Computed values

| Compound | Space group | Method | Result | measured |
|---|---|---|---|---|
| Cu3Ni4ZrO12 | Im-3 | r2SCAN+U | total magnetic moment per atom 0.25 μB per atom | - |
| CsRb2Tl3F6 | C2/m | r2SCAN shifted to the HSE06 gap | static refractive index n(0) 1.73; clamped-ion dielectric permittivity ε(∞) 3.00; refractive index at 589 nm 1.77; double refraction at long wavelengths 0.022; birefringence (λ = 589 nm) 0.028; Abbe number Vd 28 | - |
| NiPd4CuGa2 | P4/mmm | DFT (r2SCAN) | volume dependence of the magnetic moment, ∂ln m/∂ln V 7.16; bulk modulus (K) 175 GPa | - |
| K2HgPdF6 | P21/c | DFT (r2SCAN) | K 3p electron count per atom (filled states) 6.0; mean energy of the filled potassium 3p states measured from the valence band edge -11.46 eV; Hg 5d electron count per atom (filled states) 9.8; mean energy of the filled mercury 5d states measured from the valence band edge -5.06 eV; Pd 4d electron count per atom (filled states) 8.4; mean energy of the filled palladium 4d states measured from the valence band edge -1.04 eV | - |
| C15H8O4 | P-1 | r2SCAN+rVV10 | hole effective mass at 18° from [1−10] 7.3 mₑ; hole effective mass at 12° from the normal to the ab plane 8.3 mₑ; hole effective mass at 6° from [110] 16 mₑ | - |
| La2TiAu3Al4 | P-4m2 | DFT (r2SCAN) | shear modulus μ 37.9 GPa; E-modulus 100 GPa; Poisson ratio 0.32; crystal density 8.09 g/cm^3; bulk modulus (K) 93.8 GPa; universal elastic anisotropy index 0.17 | - |
| KGa2Cl7 | Pna21 | r2SCAN+rVV10 | cell volume per atom 27.0 Å3/atom | volume 28.30 Å³/atom (diffraction) |
| Hf3NiRh2Ga2Al | Amm2 | DFT (r2SCAN) | average QTAIM charge of Hf 1.64 e; average QTAIM charge of Ni -1.59 e; average QTAIM charge of Rh -2.03 e; average QTAIM charge of Ga -0.27 e; average QTAIM charge of Al 1.28 e | - |